Simulation summary

Q: What does PBEsol give for Sc3B5As4P4 (space group #6)?
A: The volume is 15.6 Å³ per atom.

Task: estimate the PET-OMat-S (machine-learned potential) result for MnAs (space group Pnma).
Answer: volume 14.1 Å³ per atom

Q: What does PBE+D3 give for the indium gallium phosphide InGaP2 (space group #26)?
A: The volume is 23.2 Å³ per atom.

Q: What does EAM (force field) give for intermetallic FeW3 (space group #225)?
A: The volume is 14.9 Å³ per atom.

Task: estimate the PET-OMat-S+D3(BJ) (machine-learned potential) result for Sr2HfO4 (space group Pbam).
Answer: volume 14.8 Å³ per atom

Q: What does r2SCAN give for the lithium cobalt arsenide LiCoAs (space group #129)?
A: The volume is 14.0 Å³ per atom.

Task: estimate the r2SCAN result for the indium gallium aluminum nitride In2GaAl3N6 (space group #157).
Answer: volume 12.2 Å³ per atom

Q: What does PET-OMAD-S+D3(BJ) (machine-learned potential) give for the indium gallium sulfide InGaS2 (space group #160)?
A: The volume is 22.2 Å³ per atom.

Q: What does PBEsol give for GaAlPSb (space group #160)?
A: The volume is 24.5 Å³ per atom.

Task: estimate the PET-OMat-S (machine-learned potential) result for the zirconium chromium nitride Zr4CrN5 (space group #71).
Answer: volume 11.6 Å³ per atom

Q: What does PBEsol give for 4H-Ge (space group P63/mmc)?
A: The volume is 23.5 Å³ per atom.
In experiments on Ge (Fd-3m), the volume is 22.64 Å³/atom (298 K, diffraction).

Task: estimate the PBEsol result for Be2Zn4Te3Se3 (space group #8).
Answer: volume 23.2 Å³ per atom

Q: What does EAM (force field) give for Co2Cu (space group P2/m)?
A: The volume is 11.3 Å³ per atom.

Q: What does PBEsol give for the sodium cobalt aluminum oxide Na2CoAlO4 (space group #12)?
A: The volume is 9.4 Å³ per atom.

Q: What does MACE-MPA-0 (machine-learned potential) give for ferric oxide (Fe2O3) (space group #167)?
A: The volume is 10.9 Å³ per atom.
As measured, Fe2O3 (C2/c) has a volume of 10.07 Å³/atom (293 K, diffraction).

Task: estimate the PBEsol result for the scandium gallium nitride Sc3GaN4 (space group #12) (remark: doubtful: it relaxed to a cell whose proportions differ from the given one's by over 8%).
Answer: volume 10.8 Å³ per atom